Formula & Space group & Case & Theory & Remark & Result & measured \\
\hline
Ga3PdSr2 & P-6m2, hexagonal & - & r²SCAN & - & ΔE_f -0.64 eV atom⁻¹ & - \\
LaAuSO2 & P21 & -1.2% biaxial strain in the (001) plane & r²SCAN & - & average volume per atom 20.1 Å3/atom & - \\
OsOI2 & Immm, orthorhombic & - & optB88-vdW & - & DOS within ~0.2 eV of E_F 0.375 states/eV per atom; mean magnitude of the group velocity on the Fermi surface 5.737 10⁵ m/s & - \\
Zn3HgSeTe2S & Pm, monoclinic & - & PET-OMat-S (machine-learned potential) & - & Voigt–Reuss–Hill shear modulus 22.07 GPa; Young's modulus E in the Hill approximation 57.11 GPa; highest zone-center phonon frequency of the computed cell 269.2 cm-1; alloy formation enthalpy from the Pmm2 parent compounds HgZn3SeTe3 and HgZn3SeS3 15.75 meV/atom; Voigt-Reuss-Hill Poisson ratio ν_VRH 0.294; polycrystalline longitudinal sound velocity 3.593 km/s & - \\
Al5Ga2As2Sb5 & R3m, rhombohedral & uniaxial [0001] strain of +2.4% & HSE06 & - & lowest optical-branch frequency at the BZ center (negative for an imaginary mode) 31.35 cm-1 & - \\
AlGaCuTa & Pmmm, orthorhombic & - & LDA & - & calculated bandgap energy 0.00 eV & - \\
MnCo2S4 & P-1 & - & PBEsol & not the ground state & ΔE_f -0.58 eV atom⁻¹ & - \\
PtTeSe & P3m1 & - & HSE06 & - & DOS within ~0.4 eV of E_F 0.221 states/eV per atom; highest zone-center phonon frequency of the computed cell 208.1 cm-1 & - \\
Tl2CdSiSe4 & I-42m, tetragonal & - & PBEsol & doubtful & average electronic part of the relative permittivity 9.692; zero-frequency electronic refractive index (directional average) 3.113 & - \\
CaCl2-type RuO2 & Pnnm, orthorhombic & - & PBEsol & - & ΔE_f -1.11 eV atom⁻¹ & RuO2 (P42/mnm): formation enthalpy = -1.054 eV/atom \\
Zn3MnO4 & P-43m, cubic & - & r2SCAN+rVV10 & - & average volume per atom 12.0 Å3/atom & - \\
Al2VZr & P4/mmm, tetragonal & - & r2SCAN+SOC & doubtful & mean magnitude of the group velocity on the Fermi surface 3.901 10⁵ m/s & - \\
ZnSiPSb & I212121, orthorhombic & - & r²SCAN & - & electron effective mass m* 0.19 mₑ & - \\
La4SiGeS2 & I-4m2, tetragonal & - & r2SCAN+SOC & - & calculated bandgap energy 0.00 eV & - \\
La2Al2TeSe3 & Pm & - & vdW-DF2 & - & directionally averaged hole effective mass (harmonic mean) 0.443 mₑ & - \\
InAlAc2Te4 & Pm, monoclinic & - & PBEsol & - & polycrystalline longitudinal sound velocity 3.408 km/s; v_t (polycrystal) 1.944 km/s; Debye characteristic temperature from elastic data 203.9 K & - \\
SiC & Imm2, orthorhombic & at p = 4 GPa & WC & - & average volume per atom 11.2 Å3/atom & SiC (R3m) at ambient pressure: volume = 10.33 Å³/atom (diffraction) \\
InSb2O4Br & P4/mmm, tetragonal & - & HSE06 & - & electron effective mass m* 0.26 mₑ & - \\
RhAuMnHf & F-43m, cubic & lattice parameters set to HfMnRuRh values & HSE06 & without LO-TO splitting & top zone-centre optical mode 223 cm-1 & - \\
CuNiZrSi2 & I-4m2, tetragonal & uniaxial [100] strain of -1.2% & HSE06 & - & calculated bandgap energy 0.00 eV & - \\
InAlPd4Sc6 & I4/mmm, tetragonal & - & PET-OMat-S (machine-learned potential) & - & average volume per atom 19.3 Å3/atom & - \\
Zn3Mg3GeS8 & C2/m, monoclinic & - & r²SCAN & - & electron effective mass m* 0.25 mₑ & - \\
GaNi2Ta & P4/mmm, tetragonal & lattice parameters set to VNi2Ga values & r²SCAN & - & basal-plane resistivity due to electron-phonon scattering at 300 K 9.713 μΩ cm; phonon-limited resistivity along the c axis at 300 K 12.12 μΩ cm; electron-phonon interaction constant lambda 0.395; conduction-electron mean free path at 300 K 8.062 nm & - \\
Hf2Zr2CN3 & Cmmm & - & PBEsol & - & ρ(300 K) 12.3 μΩ cm & - \\
CsCl-type KH & Pm-3m, cubic & -1.2% (001) biaxial strain & PBE0 & - & elastic strain energy 0.944 meV/atom; average in-plane stress (tensile positive) -0.665 GPa & - \\
YPd & Cmcm & +2.4% uniaxial strain along [010] & PBEsol & - & lowest optical-branch frequency at the BZ center (negative for an imaginary mode) 92.19 cm-1 & - \\
Hf4N & Pm-3m, cubic & - & LAK & - & ΔE_f -0.72 eV atom⁻¹ & - \\
CsMg4Sb3 & P4/mmm & at 2 GPa & BLYP & - & average volume per atom 31.9 Å3/atom & - \\
α-V2O5 & Pmmn, orthorhombic & uniaxial [010] strain of +4.5% & evGW0@r2SCAN & - & calculated lowest direct bandgap 4.266 eV & unstrained V2O5 (Pmmn): smallest direct gap = 2.3 eV (powder, diffuse reflectance) \\
Hf2YN3 & I4/mmm, tetragonal & - & PBEsol & - & DOS within ~0.2 eV of E_F 0.240 states/eV per atom; Voigt–Reuss–Hill shear modulus 167.4 GPa; Young's modulus E in the Hill approximation 408.0 GPa; elastic constant C11 439.2 GPa; elastic constant C12 180.2 GPa; elastic constant C13 99.02 GPa & - \\
HfIr2B2 & I4/mmm & on the lattice of HfCo2B2 & MACE-MPA-0 (machine-learned potential) & - & lowest optical-branch frequency at the BZ center (negative for an imaginary mode) 132.6 cm-1 & - \\
Al2BP3 & P3m1, trigonal & at p = 1.5 GPa & r²SCAN & - & ΔV/V_0 -1.436 % & - \\